MnPtGa [P63/mmc], -0.8% biaxial strain in the (0001) plane
functional: TPSS
net magnetic moment: 1.1 μB/atom
experiment: unstrained MnPtGa (Ni2In type, P63/mmc): saturation moment per atom = 0.8767 μB (powder, 4 K, VSM magnetometry)